Simulation summary

BaMnP in P4/nmm, tetragonal
functional: PBEsol+DMFT
theoretical electronic band gap: 0.00 eV

CdZrF₆ (cadmium hexafluorozirconate) in R-3, rhombohedral
functional: DFT-PBEsol
theoretical electronic band gap: 5.98 eV

C₂MoSi in P-4m2, tetragonal
functional: AM05
theoretical electronic band gap: 0.00 eV

CsCuBr₃ (cesium copper tribromide) in I4/mmm, tetragonal, +2.4% uniaxial strain along [001]
functional: hybrid DFT (HSE06)
theoretical electronic band gap: 0.74 eV
measured: unstrained CsCuBr3 (orthorhombic, face-sharing octahedral dimers, C2221): band gap = 1.8 eV (powder, 300 K, diffuse reflectance UV-Vis)

Be₂F₃I in Cm, monoclinic
functional: HSE06+D3
theoretical electronic band gap: 6.08 eV

InGa3Al3P7 in R3m
functional: HSE03+SOC
theoretical electronic band gap: 1.68 eV

As₂Cs₃Na₆O₁₂Sb in I222, orthorhombic, +4.5% shear strain between [010] and [001]
functional: SCAN+rVV10
theoretical electronic band gap: 3.35 eV

In₂N₄SnZn in Pm, monoclinic
functional: hybrid DFT (HSE06)
theoretical electronic band gap: 0.67 eV

Ag₂Au₉Co in C2/m, monoclinic
functional: HISS
theoretical electronic band gap: 0.00 eV

Hg₅Se₃Te₂ in Imm2, orthorhombic
functional: DFT (r2SCAN)
theoretical electronic band gap: 0.00 eV

Mg₂PbSe₄Zn in Pm, monoclinic
functional: GW (G0W0 from r2SCAN)
theoretical electronic band gap: 1.90 eV

MgCuP in P4/nmm
functional: hybrid DFT (HSE06)
theoretical electronic band gap: 0.66 eV

Ca₂FeMoO₆ in I4/m, tetragonal, on the lattice of Sr2FeMoO6
functional: DFT (r2SCAN)
theoretical electronic band gap: 0.00 eV

PdS₆Ta₂ in C2/m, monoclinic
functional: HSE06+D3(BJ)
remark: doubtful
theoretical electronic band gap: 0.38 eV
measured: PdS6Ta2 (C2/m): band gap = 0.82 eV (nanostructure, 3 layers)

SSe₃Zn₄ in Pc, monoclinic
functional: CAM-B3LYP
theoretical electronic band gap: 5.17 eV

Pt₃Zn₂ in R-3m, rhombohedral
functional: DFT-PBEsol
theoretical electronic band gap: 0.00 eV